compound & space group & system & functional & result & experiment \\
\hline
Re$_3$Mn & P6$_3$/mmc & - & r2SCAN, with independent particles & film extinction coefficient at 365 nm 3.72; n$_{film}$(365 nm) 3.24 & - \\
Sc2PdGa8 & P4/mmm & start: r²SCAN & G₀W₀@r2SCAN & inelastic lifetime τ of 2 eV electrons in the G0W0 approximation 12.0 fs; electron inelastic mean free path λ at 2 eV in the G0W0 approximation 4.1 nm; τ$_h$ at 2 eV (G₀W₀) 11.2 fs; G0W0 hole inelastic mean free path at 2 eV 7.5 nm; electron inelastic mean free path λ at 5 eV in the G0W0 approximation 1.0 nm & - \\
Ti5CdB8 & P-6m2 & - & DFT (r2SCAN) & average volume per atom 10.0 Å3/atom & - \\
Pt$_2$TiO$_6$ & P4$_2$/mnm & - & r2SCAN+U & α$_V$/3 (r2SCAN+U, full QHA, 300 K) 3.3 ppm/°C; degree of cancellation of the positive thermal expansivity contribution by negative-γ phonon modes at T = 300 K (Hubbard-corrected r2SCAN) 10 %; ratio of lattice thermal conductivity to linear thermal expansion coefficient at 300 K (r2SCAN+U) 9.15 MW/m & - \\
Ti$_4$NbO$_5$ & C2/m & - & DFT (r2SCAN) & average volume per atom 10.9 Å3/atom & - \\
VSe & P63/mmc & - & DFT (r2SCAN) & ρ$_{calc}$ 5.86 g cm⁻³; energy relative to competing phases -107 meV per atom; cohesive energy 4.66 eV per atom & - \\
ScSbS$_3$ & Pnma & - & hybrid DFT (HSE06) & calculated smallest valence-to-conduction band separation at the same k-point 2.24 eV; bandgap calculated with spin–orbit coupling (SOC) 2.13 eV & - \\
GaAl$_2$BO$_6$ & Pnma & - & hybrid DFT (HSE06) & calculated electronic band gap 6.32 eV & - \\
Li$_{10}$Au$_3$Zn$_4$GaAl$_2$As$_{10}$ & C222 & - & hybrid DFT (HSE06) & heat of formation -0.58 eV per atom & - \\
Mg5ZnSb4 & P3m1 & - & DFT (r2SCAN) & average volume per atom 25.4 Å3/atom & - \\
La3Ti2Ge4N11 & P4bm & - & DFT (r2SCAN) & ρ$_{calc}$ 5.36 g cm⁻³; energy relative to competing phases 29 meV per atom; cohesive energy 5.47 eV per atom & - \\
2H-MoTe2 & P63/mmc & - & HSE06, on the structure from r2SCAN+D4, of the electrons alone, at long wavelengths & birefringence at the HSE06 level 1.426; HSE06 refractive index 3.840 & size of the birefringence 1.54 (roughly, negative, for light of 1,550 nm, by spectroscopic ellipsometry, on exfoliated multilayer flakes), refractive index 4.84 (2H, at 1550 nm, in the basal plane, spectroscopic ellipsometry) \\
Y$_6$Al$_2$CH & Fm$\bar{3}$m & spin-orbit: if heavy & isotropic Eliashberg theory in r2SCAN & isotropic Eliashberg T$_c$ 0.0 K & - \\
chalcopyrite silver gallium diselenide & I$\bar{4}$2d & - & an optimally tuned hybrid (PBE-based) & tuned fraction of short-range exact exchange 30.8 %; WF spread Ω for the orbital used to tune the hybrid 2.48 Å² & - \\
nickel monoxide & Fm$\bar{3}$m & start: HSE06 & spin-polarised G₀W₀@HSE06 (with r2SCAN+U's spin-orbit coupling added) & SOC-corrected G₀W₀ bandgap (HSE06 starting point) 5.00 eV; energy separation between spin-up and spin-down conduction band minima from one-shot GW on HSE06 with spin-orbit interaction 0.00 eV; onset of unoccupied d states measured from E$_C$ (G0W0+SOC, HSE06 starting point) 0.52 eV & - \\
RbNbO3 & R3m & - & DFT (r2SCAN) & high-frequency dielectric constant 4.68; frequency of the lowest-lying optic mode at the zone centre 164 1/cm; maximum zone-center phonon frequency with LO-TO splitting 782 1/cm; mean infrared-active phonon frequency 320 1/cm & - \\